Simulation summary

Ag11ScRuO4(PO4)3 (P1) by r2SCAN -> site magnetic moment (max.) 1.56 Bohr magnetons, magnetisation μ0M 0.00 T, ferromagnetic stabilization energy relative to the lowest competing magnetic order -3 meV per magnetic atom
Li3AsSe4 (I-42m) by r²SCAN+rVV10 -> shear modulus 10 GPa, Young's modulus E 28 GPa
GaAl2GeSiAs3(11-20) surface (R3m) by r2SCAN -> E_vac − E_VBM 5.19 eV
Ca2Al2Ge2Te (R-3m) by r2SCAN -> density 3.96 g/cc, E_compound − E_competing phases 24 meV atom⁻¹, cohesive energy Ec 3.92 eV per atom
Li3Ti3Ta5Ir8Si8(102) surface (Amm2) by r2SCAN (remark: may be polar) -> surface energy σ 2.05 J/m²
orthorhombic sodium tantalate(120) surface (Pnma) by r2SCAN -> surface energy σ 1.28 J/m²
Ho3Er3Ta4B20(10-15) surface (P6/mmm) by r²SCAN+rVV10 -> surface energy σ 3.28 J/m²
Co4Be5Ge (R-3m) by r2SCAN -> density 6.39 g/cc, E_compound − E_competing phases 48 meV atom⁻¹, cohesive energy Ec 4.33 eV per atom, N(EF) 0.22 per eV per atom
K4Hf3Ti9N16 (P4mm) by r2SCAN -> shear modulus 84 GPa, Young's modulus E 218 GPa
NaMo8In (P4/nmm) by r²SCAN+rVV10 -> density 8.61 g/cc, E_compound − E_competing phases 82 meV atom⁻¹, cohesive energy Ec 5.15 eV per atom, N(EF) 0.67 per eV per atom
LaTa3W3MoS14 (P-6) by r²SCAN+rVV10 -> heat of formation -1.22 eV per atom
CoRh4Pd2 (R-3m) by PBEsol (remark: the magnetic order is undecided) -> site magnetic moment (max.) 1.69 Bohr magnetons, magnetisation μ0M 0.18 T, abs((N_↑ − N_↓)/(N_↑ + N_↓)) at EF 2 %, ferromagnetic stabilization energy relative to the lowest competing magnetic order 1 meV per magnetic atom
uranyl metaborate (C2/c) by r²SCAN+rVV10 -> K0 54 GPa
NaSc6N2 (P-3m1) by r2SCAN -> density 3.05 g/cc, E_compound − E_competing phases 47 meV atom⁻¹, cohesive energy Ec 4.80 eV per atom, N(EF) 0.45 per eV per atom
NaMg15Zn15GaTe32 (P1) by HSEsol -> heat of formation -0.77 eV per atom
praseodymium hexaboride (Pm-3m) by r2SCAN -> heat of formation -0.55 eV per atom
Cd(NH3)2F2 (C2/m) by HSE06 -> calculated minimum vertical gap between the valence and conduction bands 5.57 eV
HfGeSe3 (R-3) by r²SCAN+D4 -> exfoliation energy (E_exf) 20.9 meV/Å^2, exfoliation energy E_exf (dispersion term omitted) 10.0 meV/Å^2
CsK3Sn2Cl8 (P1) by r²SCAN+rVV10 -> atomic volume 30.1 Å³ per atom
aluminum tantalate (P-421m) by HSE06 -> calculated minimum vertical gap between the valence and conduction bands 4.42 eV, density 7.32 g/cc, E_compound − E_competing phases 46 meV atom⁻¹ [lab value: AlTaO4 (alumotantite, Pbcn): density = 7.47 g/cm³]
LaCo3 (Pnma) by r2SCAN -> magnetic moment per atom 1.09 μB/atom
Co13Ni3 (Amm2) by r2SCAN -> site magnetic moment (max.) 1.94 Bohr magnetons, magnetisation μ0M 1.74 T, abs((N_↑ − N_↓)/(N_↑ + N_↓)) at EF 65 %, ferromagnetic stabilization energy relative to the lowest competing magnetic order 137 meV per magnetic atom
V2Ni3Si (P63/mmc) by r2SCAN -> atomic volume 11.7 Å³ per atom
hexagonal yttrium indium oxide (P63cm) by HSE06 -> calculated minimum vertical gap between the valence and conduction bands 3.87 eV, calculated fundamental gap including spin–orbit effects 3.57 eV [lab value: band gap = 3.8 eV (powder, diffuse reflectance edge)]
Ba2Fe2GeO7 (Cc) by r²SCAN+U -> magnetic moment per atom 0.00 μB/atom
SiPN3 (Cc) by r2SCAN -> shear modulus 117 GPa, Young's modulus E 277 GPa
Sr2Ga2O5 (P21/c) by HSE06 -> calculated energy gap 4.53 eV
Mg4NiO5 (Ama2) by r²SCAN+U -> calculated energy gap 3.92 eV
Li4Ga2RhTi4IrO16 (P21) by r2SCAN -> magnetic moment per atom 0.00 μB/atom
Fe3Co2Ge3 (Cmcm) by r2SCAN -> heat of formation 0.04 eV per atom
Sc2Zr3CoNi4Sn5(20-1) surface (C2) by r2SCAN -> vacuum work function 3.96 eV
La2WO6 (P21/c) by r²SCAN+U -> heat of formation -3.27 eV per atom [lab value: La2WO6 (phase not stated): formation enthalpy = -2807 kJ/mol]